Computed values

cubic double perovskite Sr2AlSbO6 was studied in DFT (PBEsol), where its calculated band gap equals 1.79 eV.
hexagonal NbW2C3 (P-6m2) (P3m1 chemical order, 33% hetero-pairs) was studied in PET-OMat-S (machine-learned potential), where its lowest optical phonon at the zone centre (negative if imaginary) equals 76.77 cm⁻¹.
Pb4Si3C (P3m1) was studied in r2SCAN meta-GGA, where its density of states within about 0.2 eV of the Fermi level equals 0.235 states/eV per atom.
cubic ZrVCl6 (Fm-3m) was studied in DFT (PBE) (remark: not the ground state; doubtful), where its mean electron mass equals 0.73 m_e.
hexagonal BaAlSi (P-6m2) (-1% biaxial strain parallel to (0001)) was studied in DFT (PBEsol), where its density of states within about 0.2 eV of the Fermi level equals 0.572 states/eV per atom, its mean Fermi velocity equals 4.258 10⁵ m/s, its energy relative to the unstrained cell equals 2.573 meV/atom and its mean in-plane stress, positive in tension equals -1.496 GPa.
Within DFT (PBE), orthorhombic BaSrRu2O6 (Imm2) ((001) in-plane biaxial strain of -2.4%, no out-of-plane cell relaxation) is found to have a mean distance to the nearest neighbour of 2.098 Å, a shortest distance from Sr to its first shell of neighbours of 2.516 Å and a longest distance from Sr to its first shell of neighbours of 3.187 Å.
hexagonal GdRe6Sn6 (P6/mmm) was studied in PBE+U, where its volume equals 19.2 Å³/atom.
monoclinic PdNiGe2 (P2_1/c) (+1.5% biaxial strain parallel to (001)) was studied in SevenNet-0 (machine-learned potential), where its volume equals 15.2 Å³/atom.
Within r2SCAN meta-GGA, K2Sb4S7 (C2/c) is found to have a volume of 28.0 Å³/atom. Measurements on it find a volume of 27.20 Å³/atom (diffraction).
orthorhombic GeSi2O6 (C222) (at 2 GPa) was studied in DFT (PBE), where its lattice constant a equals 5.142 Å, its lattice constant b equals 9.025 Å, its lattice constant c equals 5.679 Å, its density equals 2.833 g/cm³, its mean distance to the nearest neighbour equals 1.632 Å and its change in volume equals -1.696 %.
Within rSCAN, hexagonal ordered In0.5Ga0.5N (P6_3mc) (at 4 GPa) is found to have a hole mass (harmonic mean over directions) of 0.743 m_e.
Within r2SCAN meta-GGA, orthorhombic NiSi (Pmmn) (under uniaxial strain of -4.5% in the [001] direction, other dimensions fixed) is found to have a density of states within about 0.2 eV of the Fermi level of 0.235 states/eV per atom, a mean Fermi velocity of 6.294 10⁵ m/s, an energy relative to the unstrained cell of 38.38 meV/atom and a uniaxial stress, positive in tension of -26.00 GPa.
cubic Fe4P (Pm-3m) was studied in PW91, where its net moment equals 1.55 μB/atom.
Within DFT (PBE), trigonal LaGdO2S (P3m1) ([11-20] axis strained uniaxially by +3%) is found to have a volume of 18.8 Å³/atom.
Within PET-MAD-S 1.6+D3(BJ) (machine-learned potential), orthorhombic YSc2InN4 (Cmme) is found to have an energy of formation of -1.63 eV/atom.
rhombohedral CoCu (R-3m) was studied in DFT (PBEsol), where its density of states within about 0.2 eV of the Fermi level equals 0.981 states/eV per atom, its mean Fermi velocity equals 3.419 10⁵ m/s, its spin polarisation near the Fermi level equals -64.80 %, its largest spin moment on one atom equals 1.541 μB and its energy relative to the P-6m2 structure equals -15.20 meV/atom.